Within GW (G₀W₀@PBE), tetragonal PbSnO₃ (space group #99) is found to have a calculated band gap of 2.35 eV. As measured, PbSnO3 (Fd-3m) has a band gap of 2.8 eV (powder, UV-vis diffuse reflectance).
tetragonal V₂O₅ (space group #139) was studied in RPBE, where its calculated band gap equals 0.00 eV. In experiments on V2O5 (orthorhombic, Pmmn), the optical gap is 2.2 eV (single crystal, optical absorption edge).
Within PBE+D3(BJ), rhombohedral AuSbAsBr (space group #160) is found to have a calculated band gap of 0.44 eV.
Within r2SCAN, fluorite-type SiO₂ is found to have a calculated band gap of 2.64 eV. In the lab, SiO2 (quartz, P3121) shows a band gap of 9.0 eV (approximate).
orthorhombic Zn₃CTe (space group #47) (at a pressure of 8 GPa) was studied in PBEsol+SOC, where its calculated band gap equals 0.00 eV.
Within GW (G₀W₀@PBEsol), rhombohedral Mg₂LaSbO₆ (space group #148) is found to have a calculated band gap of 5.40 eV.
Within r2SCAN, a two-dimensional (2D) nanosheet of CdSeMoO₆ is found to have a calculated band gap of 3.76 eV.
Within PBEsol, tetragonal HfZr₂TiO₈ (space group #111) (under biaxial strain of +1.5% in the (001) plane) is found to have a calculated band gap of 3.24 eV.